B2O9S2 (space group No. 5) by r2SCAN+D4 => ΔH_f -1.82 eV per atom
Ca2MnO3 (space group Immm) by DFT (PBEsol) => volume per atom 12.3 A^3/atom
InS (space group No. 194) by sX-LDA => calculated smallest direct gap 1.134 eV [measured: InS (β, orthorhombic): smallest direct gap 2.58 eV]
HgMgS5Zn3 (space group No. 160) by DFT (r2SCAN) => harmonic mean of the directional hole effective masses 0.547 m_e
Ge4Se2SnTe3 (space group No. 8) by DFT (PBEsol) => length of lattice vector a 7.317 Å, cell length b 4.123 Å, unit-cell edge length c 16.98 Å, ρ 6.212 g/cm^3, avg. NN distance r_NN 2.753 Å, interaxial angle β in the conventional cell 97.49 degrees
AgMo (space group No. 11) by HSE12s+SOC => calculated E_gap 0.00 eV
ZnGa2Se4 (space group P-42m) by DFT (PBEsol) (remark: without LO-TO splitting) => ω_max(Γ) 267 cm^-1 [measured: ZnGa2Se4 (alloy, I-42m): highest zone-centre phonon 265.3 cm⁻¹ (Raman)]
CuFMgTe (space group No. 129) by DFT (r2SCAN) => ρ 5.834 g/cm^3, avg. NN distance r_NN 2.425 Å, length of lattice vector a 3.824 Å, unit-cell edge length c 9.127 Å, mean Mg-site bond distance (CN = 4) 2.203 Å
AgAlO2 (space group P63/mmc), +2.25% shear strain between [11-20] and [0001] by mBJ => calculated smallest direct gap 3.666 eV
F6K2NaZn (space group No. 87) by MS-PBEl (remark: doubtful: the average over energy may be far from the value at the Fermi level itself, and can even change the other way) => average DOS within approximately ±0.2 eV of the Fermi level 0.870 states/eV per atom
As2BaMg2O8 (space group No. 148) by DFT (PBEsol) => ΔH_f -2.19 eV per atom
Al3As4In (space group No. 156) by HISS => calculated E_gap 2.18 eV
Ba3O9Sc2Zr (space group No. 164), (11-20) plane strained biaxially by +4.5% by DFT (r2SCAN) => (11-20) out-of-plane strain -3.485 %
Fe2OsP8Ru (space group No. 12) by M05 => calculated E_gap 1.89 eV
O6Sn2Zr (space group No. 162) by OFR2 => volume per atom 12.2 A^3/atom
CaCd2Rb2Te4 (space group No. 12) by r2SCAN+SOC (remark: doubtful: it includes the strain energy of another functional's geometry) => ΔH_f -1.14 eV per atom
AgInSr (space group No. 44) by PET-OMAD-S (machine-learned potential) (remark: without LO-TO splitting) => ω_max(Γ) 139 cm^-1
BrCl3N4Th4 (space group No. 107) by DFT (PBEsol) => static dielectric constant ε_0 22.7
S2Ti (space group No. 186), (0001) plane strained biaxially by +1.6% by DFT (LDA) => wavenumber of the lowest-lying optical phonon at the Brillouin zone centre (negative if imaginary) 27.96 cm^-1
Mg2Te7Zn5 (space group No. 160) by DFT (PBEsol) => calculated smallest direct gap 1.328 eV
CaBiBO4 (space group C2/m) by r2SCAN+D3(BJ) => mean high-frequency relative permittivity 3.857, polarization-averaged long-wavelength refractive index 1.964
PdRu3Y4 (space group No. 123) by DFT (PBEsol) => wavenumber of the lowest-lying optical phonon at the Brillouin zone centre (negative if imaginary) 97.22 cm^-1, phonon-limited in-plane resistivity ρ_ab at 300 K 7.454 uOhm cm, phonon resistivity ρ_ph parallel to c at T = 300 K 7.034 uOhm cm, EPC constant λ 0.171, 300 K electron mean free path 18.11 nm
La2InCuSi2 (space group P-6m2) by DFT (PBEsol) => bulk elastic modulus 79 GPa
Ag2AlLa (space group No. 225) by DFT (r2SCAN) => ρ 7.165 g/cm^3, avg. NN distance r_NN 3.062 Å, length of lattice vector a 7.073 Å, mean La-site bond distance (CN = 8) 3.062 Å
CaI6Pb2 (space group No. 12) by DFT (LDA) => volume per atom 38.8 A^3/atom
kesterite Cu2GeMnS4 by r2SCAN+rVV10 => ΔH_f -0.66 eV per atom
AsO6Ra2Y (space group No. 225) by DFT (PBEsol) (remark: doubtful) => harmonic mean of the directional hole effective masses 1.710 m_e
CdI6Mg2 (space group No. 12) by DFT (LDA) => volume per atom 32.9 A^3/atom
Mg2NiSc2 (space group No. 139) by hybrid DFT (HSE06) => bulk elastic modulus 61 GPa
Al4GaIn3 (space group No. 123) by DFT (r2SCAN) => ρ 5.401 g/cm^3, avg. NN distance r_NN 2.968 Å, length of lattice vector a 3.156 Å, unit-cell edge length c 16.12 Å, mean Al-site bond distance (CN = 12) 3.059 Å
scheelite-type CaMoO4 (space group No. 88), (110) plane strained biaxially by -0.5% by DFT (r2SCAN) => wavenumber of the lowest-lying optical phonon at the Brillouin zone centre (negative if imaginary) 114.2 cm^-1
AgLiO (space group No. 216) by DFT (LDA) => ΔH_f -0.80 eV per atom